formula & space group & case & method & remark & result & measured \\
\hline
NiCo & No. 221 & - & mBEEF & - & mean atomic volume 11.1 Å³/atom & - \\
NbRhAl2 & No. 123 & - & WC & - & density of states within about 0.2 eV of the Fermi energy 0.398 states/eV per atom & - \\
CdInAsS & R3m & - & PBEsol & - & polycrystalline shear modulus in the Voigt-Reuss-Hill approximation 22.22 GPa; Young's modulus E in the Hill approximation 59.04 GPa; stiffness matrix element C11 93.65 GPa; stiffness matrix element C12 42.57 GPa; stiffness matrix element C13 36.15 GPa; stiffness matrix element C33 98.86 GPa & - \\
VSnS2Se2 & P-3m1 & -1% biaxial strain in the (0001) plane & HSE06+D3(BJ) & doubtful & calculated bandgap 0.31 eV & - \\
AgZr3 & No. 187 & - & EAM (force field) & - & mean atomic volume 21.9 Å³/atom & AgZr3 (P4/mmm): volume 20.78 Å³/atom (diffraction) \\
HfTa3CN3 & No. 221 & - & LDA & - & density of states within about 0.2 eV of the Fermi energy 0.382 states/eV per atom; polycrystalline shear modulus in the Voigt-Reuss-Hill approximation 180.1 GPa; Young's modulus E in the Hill approximation 462.4 GPa; stiffness matrix element C11 755.3 GPa; stiffness matrix element C12 156.4 GPa; stiffness matrix element C44 126.5 GPa & - \\
YbPd2Si2 & No. 139 & - & r2SCAN & - & ΔE_f -0.89 eV atom⁻¹ & - \\
Ti3As4 & No. 220 & - & HSE06 & - & ΔE_f -0.69 eV atom⁻¹ & - \\
HfNbC2 & No. 160 & - & HSE12s+SOC & - & mean atomic volume 12.0 Å³/atom & - \\
Be2Si2AsP3 & No. 5 & - & SOGGA & doubtful & average ε_∞ 10.16; n_∞ (orientational average) 3.188 & - \\
CoB & Cmcm & +3.38% shear strain between [010] and [100] & r2SCAN & - & density of states within about 0.2 eV of the Fermi energy 0.322 states/eV per atom; average Fermi velocity 3.316 10⁵ m/s; strain energy 4.539 meV per atom; shear stress τ 5.681 GPa & - \\
CdCN2 & No. 166 & +0.75% uniaxial deformation along [1-100] & PET-OMat-S (machine-learned potential) & - & strain energy 0.186 meV per atom; uniaxial stress (tension positive) 0.571 GPa & - \\
LaZnSi & No. 109 & - & SevenNet-l3i5 (machine-learned potential) & - & mean atomic volume 22.5 Å³/atom & - \\
HfO2 & P42/nmc & +5.4% shear strain between [001] and [110] & PBEsol & - & strain energy 3.345 meV per atom; shear stress τ 1.812 GPa & - \\
SrSnO3 & No. 74 & +4.5% [001]/[100] shear strain & r2SCAN & - & strain energy 4.457 meV per atom; shear stress τ 2.515 GPa & - \\
BaAl2O4 & P6322 & +1.5% uniaxial strain along [0001] & rigid-ion Morse (force field) & - & mean atomic volume 14.9 Å³/atom & unstrained BaAl2O4 (P6322): volume 14.82 Å³/atom (diffraction) \\
LiSrAs & No. 129 & - & SOGGA & doubtful & reciprocal of the direction-averaged inverse hole effective mass 0.236 m0 & - \\
rock-salt LaN & Fm-3m & - & RPA@r²SCAN & - & ΔE_f -1.37 eV atom⁻¹ & formation enthalpy -72 kcal/mol (NaCl type) \\
Sc2InAlN4 & No. 8 & - & PET-OMat-S (machine-learned potential) & - & bulk elastic modulus 192 GPa & - \\
ilmenite-type ZnGeO3 & No. 148 & +2.4% biaxial strain parallel to (0001) & HSE06 & - & calculated minimum direct band gap 4.099 eV & - \\
LuTaSe4 & No. 13 & - & r2SCAN & - & mean atomic volume 24.5 Å³/atom & - \\
Rb2Sr2AsSb & P4mm & - & PET-MAD-S 1.6 (machine-learned potential) & - & stiffness matrix element C44 4.40 GPa; ν_H 0.297; v_L (polycrystal) 2.843 km s⁻¹; polycrystalline transverse sound velocity 1.529 km s⁻¹; Debye characteristic temperature from elastic data 145.7 K & - \\
Cs2Ga2As2O & C2/m & - & r2SCAN & without LO-TO splitting & highest optical phonon frequency at Γ 639 cm⁻¹ & - \\
MgSc2N & No. 166 & - & optB86b-vdW & - & ΔE_f -1.09 eV atom⁻¹ & - \\